Calculated properties

- BaGa (space group P-1): DFT-PBEsol electronic density of states near the Fermi level (within about 0.2 eV) 0.639 states/eV per atom, G_Hill 14.39 GPa, modulus of elasticity (Hill average) 36.60 GPa, ν_H 0.272, polycrystalline longitudinal sound velocity 2.906 km/s, shear sound speed (polycrystalline) 1.627 km/s
- PbCd2HgSe4 (space group Fmm2): DFT-HSE06 theoretical energy band gap 1.77 eV
- AuZrPO5 (space group C2/c): DFT-r2SCAN (remark: doubtful) reciprocal of the direction-averaged inverse hole effective mass 3.104 m₀
- InTe, two-dimensional structure: DFT-PBEsol average in-plane Young's modulus Y_2D 43.49 N/m
- NbVN2 (space group Pmm2): SevenNet-0 (machine-learned potential) volume per atom 10.2 Å³ per atom
- MnZn3Te2Se2 (space group Cmm2): SevenNet-l3i5 (machine-learned potential) (remark: not the ground state; without LO-TO splitting) highest phonon wavenumber at q = 0 (without LO–TO splitting) 210 cm⁻¹
- Sr2Ti2P2OF2 (space group I4/mmm): TPSS electronic density of states near the Fermi level (within about 0.2 eV) 0.399 states/eV per atom
- Ni2Mn (space group P-3m1): MACE-MPA-0 (machine-learned potential) (remark: not the ground state) E_f 0.03 eV per atom
- YFeIrSi2 (space group I-4m2), -1% biaxial strain in the (001) plane: DFT-r2SCAN strain along the (001) plane normal 0.759 %
- Co2Ni3Al3 (space group Amm2), at 7.5 GPa: DFT-PBEsol longest Ni–X distance (X = first-shell neighbor) 2.909 angstrom, volume change -3.571 %
- Ta2Ir5Co (space group Amm2), +0.5% biaxial strain in the (001) plane: PET-OMat-S (machine-learned potential) E(ε) − E(0) 1.348 meV/atom, mean in-plane stress (negative in compression) 2.925 GPa
- Ga2BiSb (space group Pmm2): DFT-PBEsol theoretical energy band gap 0.00 eV
- alpha-Bi2SeO5: rVV10 G_Hill 25.81 GPa, modulus of elasticity (Hill average) 66.54 GPa, ν_H 0.289
- Ag2Cu4Al (space group R3m): EAM (force field) bulk modulus B 111 GPa
- CO2 (space group Pbcn), at 1 GPa: HSE06+D3 theoretical energy band gap 8.41 eV
- Ir2PtNi (space group P4/mmm): MACE-MPA-0 (machine-learned potential) volume per atom 14.0 Å³ per atom
- MgFe3O4 (space group Pm-3m), spins up-up-down: DFT-PBEsol nearest-neighbor distance averaged over all atoms 2.122 angstrom
- Hf3Si2GeN8 (space group Cm), at 10 GPa: DD-r2SCANH theoretical minimum direct band gap 2.054 eV
- BaSnO3 (space group R-3), at 20 GPa: DFT (LDA) volume per atom 13.2 Å³ per atom [expt.: BaSnO3 (Pm-3m) at ambient pressure: volume = 13.87 Å³/atom (diffraction)]
- Pb3CdTe4 (space group R-3m), -2.4% biaxial strain in the (0001) plane: GFN1-xTB (tight binding) E(ε) − E(0) 7.658 meV/atom, mean in-plane stress (negative in compression) -1.684 GPa
- Mn4P2O9 (space group Pnma): DFT-r2SCAN density 3.675 g/cm^3, nearest-neighbor distance averaged over all atoms 1.693 angstrom, lattice parameter a 8.786 angstrom, unit-cell edge length b 6.428 angstrom, unit-cell edge length c 13.62 angstrom, avg. NN distance at the Mn site (5 neighbors) 2.136 angstrom
- AgPS3 (space group Immm): DFT-PBEsol (remark: doubtful: it relaxed to a cell whose proportions differ from the given one's by over 8%) theoretical energy band gap 0.62 eV
- Pr2CuN3 (space group Immm): DFT-r2SCAN net spin moment 0.57 μB/atom
- Ti2NbSn (space group Cmcm): DFT-r2SCAN theoretical energy band gap 0.00 eV